DFT results

When a sheet of Hf4PtS8Se2 (space group Cm) (1-layer slab) is calculated with PET-MAD-S 1.6+D3(BJ) (machine-learned potential), the energy of cleavage is 0.34 J m⁻². When P incorporated on the O sublattice (P_O) (next to 2 Zr) in zirconium titanate (space group Pmc21) (6.25% P-doped) is calculated with DFT-PBEsol, the unit-cell parameter a is 3.838 angstrom, the lattice constant b is 9.343 angstrom, the c-axis length is 5.695 angstrom, the average of the 2 shortest interatomic distances from the doping site is 2.588 angstrom and the lattice volume change on a per-atom basis is -7.600 %. We ran HSE06@PBE on a neutral native Ge interstitial (Ge_i) in α-quartz germanium dioxide (space group P3121) (27-site supercell) and found that its calculated maximum gap around the Fermi energy is 3.446 eV and its calculated occupied-unoccupied gap is 3.446 eV. In the lab, undoped GeO2 (hexagonal, quartz type, P3121) shows a band gap of 6.6 eV. We ran DFT-r2SCAN on the (100) surface plane of W-Mo compound W2Mo3 (space group C2/m) (19.4 Å thick layer) (remark: doubtful: it includes the strain energy of another functional's geometry) and found that its γ_surf is 3.19 J m⁻². When Ge incorporated on the As sublattice (Ge_As) (site 2 of 2) in NbMoAs2 (niobium molybdenum arsenide) (space group P-3m1) (1 out of 16) is calculated with MACE-MPA-0 (machine-learned potential), the substitutional energy is 0.34 eV. We ran DFT-PBE on a neutral vacancy on the Nb sublattice (V_Nb) in TaNb3C4 (tantalum niobium carbide) (space group Pm-3m) (32 atoms per supercell, pure elements as reference) (remark: doubtful: it includes the strain energy of another functional's geometry) and found that its energy of formation is 4.42 eV. We ran DFT-r2SCAN on the (001) surface plane of tin disulfide (space group Fd-3m) (7.8 Å thick layer) and found that its VBM depth below vacuum is 6.21 eV. In experiments on SnS2 (2H polytype, hexagonal layered, P-3m1), the ionisation energy is 6.44 eV (single crystal, (001) face, 300 K, XPS valence band and secondary electron cut-off). When MgCdI4 (magnesium cadmium iodide) (space group P21/m) is calculated with PBE+D3(BJ), the calculated density is 4.488 g/cc, the average nearest-neighbor distance is 2.763 angstrom, the unit-cell parameter a is 8.655 angstrom, the lattice constant b is 4.335 angstrom, the c-axis length is 13.42 angstrom and the angle between the a and c axes of the conventional cell is 108.8 deg.